First-principles data

Within HSE06, cubic GdB₆ [Pm3̄m] is found to have a density of states within about 0.2 eV of the Fermi level of 0.104 states/eV per atom, a spin polarisation near the Fermi level of -0.89 % and a largest spin moment on one atom of 7.054 μB. In the lab, it shows an ordered moment of 6.9 μB (for Gd, neutron diffraction).

tetragonal MgLaPd₂ [P4/mmm] was studied in r2SCAN+SOC (remark: doubtful), where its density of states within about 0.2 eV of the Fermi level equals 0.379 states/eV per atom.

hexagonal CoB [P6₃/mmc] was studied in MS-PBEl, where its density of states within about 0.2 eV of the Fermi level equals 0.187 states/eV per atom and its mean Fermi velocity equals 5.184 10⁵ m/s.

Within r2SCAN, TaCu3 [P-6m2] is found to have a density of states within about 0.2 eV of the Fermi level of 0.499 states/eV per atom, a mean Fermi velocity of 5.757 10⁵ m/s, a Drude plasma energy (mean over directions) of 6.299 eV, a Drude plasma energy (in the basal plane) of 6.787 eV, a Drude plasma energy (along c) of 5.188 eV and a resistivity times mean free path, ρλ (mean over directions) of 8.605 10⁻¹⁶ Ω m².

Within TM, orthorhombic Mn₃Mo [Immm] (-2.4% biaxial strain parallel to (001), zero out-of-plane strain) is found to have a density of states within about 0.2 eV of the Fermi level of 1.124 states/eV per atom, a mean Fermi velocity of 2.773 10⁵ m/s, a spin polarisation near the Fermi level of 44.66 % and a largest spin moment on one atom of 1.634 μB.

cubic MoNb [Fd3̄m] (lattice parameters set to TaNb values) was studied in LDA, where its density of states within about 0.2 eV of the Fermi level equals 0.720 states/eV per atom.

Within HSE06, NiAs-type TiAs (2 GPa) is found to have a density of states within about 0.2 eV of the Fermi level of 0.582 states/eV per atom and a mean Fermi velocity of 3.152 10⁵ m/s.

trigonal Mn₆N [P3̄1m] (biaxially strained by -1.6% in the (0001) plane) was studied in HSE06, where its density of states within about 0.2 eV of the Fermi level equals 0.612 states/eV per atom, its energy relative to the unstrained cell equals 7.329 meV/atom and its mean in-plane stress, positive in tension equals -8.415 GPa.

hexagonal MnAu₅ [P6̄2m] (6 GPa) was studied in HSE06, where its density of states within about 0.2 eV of the Fermi level equals 0.262 states/eV per atom, its spin polarisation near the Fermi level equals -14.40 % and its largest spin moment on one atom equals 4.566 μB.

Within PBEsol, orthorhombic PdSb₂ [Pnnm] is found to have a density of states within about 0.2 eV of the Fermi level of 0.382 states/eV per atom, a shear modulus (Hill average) of 33.74 GPa, a Young's modulus (Hill average) of 90.82 GPa, a Poisson's ratio (Hill average) of 0.346, a longitudinal speed of sound in a polycrystal of 4.155 km/s and a transverse speed of sound in a polycrystal of 2.017 km/s.

alpha-Sn [Fd3̄m] (biaxially strained by +1.5% in the (001) plane) was studied in WC, where its density of states within about 0.2 eV of the Fermi level equals 0.094 states/eV per atom.

Within r2SCAN+SOC, orthorhombic TiMo₃B₄ [Pmm2] (lattice parameters set to TiNb₃B₄ values) is found to have a density of states within about 0.2 eV of the Fermi level of 0.409 states/eV per atom.

Within r2SCAN+D3(BJ), trigonal Hf₃SSe₃Te₂ [P3m1] is found to have a density of states within about 0.2 eV of the Fermi level of 0.157 states/eV per atom.

Within LDA (VWN), Cr3Si-type Mo₃Sn is found to have a density of states within about 0.2 eV of the Fermi level of 0.611 states/eV per atom.

rhombohedral CoPt₂Al₄ [R3̄m] (+2.4% biaxial strain parallel to (0001), zero out-of-plane strain) was studied in AM05, where its density of states within about 0.2 eV of the Fermi level equals 0.210 states/eV per atom, its energy relative to the unstrained cell equals 19.90 meV/atom and its mean in-plane stress, positive in tension equals 8.752 GPa.

trigonal Au₂ZnGa₂ [P3̄m1] was studied in PBEsol, where its density of states within about 0.2 eV of the Fermi level equals 0.261 states/eV per atom, its Drude plasma energy (mean over directions) equals 6.091 eV, its Drude plasma energy (in the basal plane) equals 6.017 eV, its Drude plasma energy (along c) equals 6.238 eV, its resistivity times mean free path, ρλ (mean over directions) equals 13.40 10⁻¹⁶ Ω m² and its resistivity times mean free path, ρλ (in the basal plane) equals 14.21 10⁻¹⁶ Ω m².

Within r2SCAN, Nb2W3Al [R-3m] (on the lattice of Nb2V3Al) is found to have a density of states within about 0.2 eV of the Fermi level of 0.409 states/eV per atom, a Drude plasma energy (in the basal plane) of 4.887 eV, a resistivity times mean free path, ρλ (mean over directions) of 12.84 10⁻¹⁶ Ω m², a resistivity times mean free path, ρλ (in the basal plane) of 11.97 10⁻¹⁶ Ω m² and a resistivity times mean free path, ρλ (along c) of 15.00 10⁻¹⁶ Ω m².

La2YSc [Pmmm] was studied in AM05 (remark: doubtful: it relaxed to a cell whose proportions differ from the given one's by over 8%), where its density of states within about 0.2 eV of the Fermi level equals 1.193 states/eV per atom and its mean Fermi velocity equals 3.150 10⁵ m/s.

Within r2SCAN, hexagonal HfNbAsP [P6̄m2] (lattice parameters set to HfZrAsP values) is found to have a density of states within about 0.2 eV of the Fermi level of 0.461 states/eV per atom.

Within HSE06, orthorhombic Sc₂HfO₂ [Immm] (lattice parameters set to Sc₂HfN₂ values) is found to have a density of states within about 0.2 eV of the Fermi level of 0.522 states/eV per atom.

Within r2SCAN, Ag3IrAu2 [P4/mmm] is found to have a density of states within about 0.2 eV of the Fermi level of 0.622 states/eV per atom, a Drude plasma energy (mean over directions) of 6.216 eV, a Drude plasma energy (in the basal plane) of 7.171 eV, a Drude plasma energy (along c) of 3.615 eV, a resistivity times mean free path, ρλ (mean over directions) of 9.680 10⁻¹⁶ Ω m² and a resistivity times mean free path, ρλ (in the basal plane) of 7.447 10⁻¹⁶ Ω m².

Within OFR2, orthorhombic V₃Mo [Cmcm] is found to have a density of states within about 0.2 eV of the Fermi level of 1.357 states/eV per atom.

cubic TiIrRhCu [F4̄3m] was studied in rMS-RPBEl, where its density of states within about 0.2 eV of the Fermi level equals 1.114 states/eV per atom and its mean Fermi velocity equals 2.501 10⁵ m/s.

Within HSE03+SOC, tetragonal NbRuNiAl [I4̄m2] (8 GPa) is found to have a density of states within about 0.2 eV of the Fermi level of 0.185 states/eV per atom and a mean Fermi velocity of 2.722 10⁵ m/s.

Within r2SCAN, monoclinic MgAgSe₂O₆ [C2/m] (+2.4% axial strain in the [100] direction) is found to have a density of states within about 0.2 eV of the Fermi level of 0.236 states/eV per atom, an energy relative to the unstrained cell of 0.745 meV/atom and a uniaxial stress, positive in tension of 0.698 GPa.

Within PBEsol, trigonal Sn₆SiC [P3m1] (+1.5% biaxial strain parallel to (0001), zero out-of-plane strain) is found to have a density of states within about 0.2 eV of the Fermi level of 0.309 states/eV per atom, an energy relative to the unstrained cell of 4.268 meV/atom and a mean in-plane stress, positive in tension of 1.594 GPa.

Within PBEsol, orthorhombic B₃AlP₃As [Amm2] is found to have a density of states within about 0.2 eV of the Fermi level of 0.058 states/eV per atom.

Within optB88-vdW, tetragonal TaCuGe [P4/nmm] is found to have a density of states within about 0.2 eV of the Fermi level of 0.208 states/eV per atom.

trigonal Sc₂C [P3̄m1] was studied in r2SCAN+D3(BJ)-ATM, where its density of states within about 0.2 eV of the Fermi level equals 0.760 states/eV per atom and its mean Fermi velocity equals 2.197 10⁵ m/s.

B19 MoRh [Pmma] (+4.5% shear strain between [100] and [001]) was studied in LDA, where its density of states within about 0.2 eV of the Fermi level equals 0.745 states/eV per atom, its mean Fermi velocity equals 4.927 10⁵ m/s, its energy relative to the unstrained cell equals 12.73 meV/atom and its shear stress equals 6.343 GPa.

tetragonal Al₄ZnGa [P4/mmm] was studied in rev-vdW-DF2 (remark: doubtful), where its density of states within about 0.2 eV of the Fermi level equals 0.389 states/eV per atom.

Within rMS-RPBEl, trigonal Sc₂N [P3̄m1] (lattice parameters set to Sc₂O values) is found to have a density of states within about 0.2 eV of the Fermi level of 0.873 states/eV per atom and a mean Fermi velocity of 2.503 10⁵ m/s.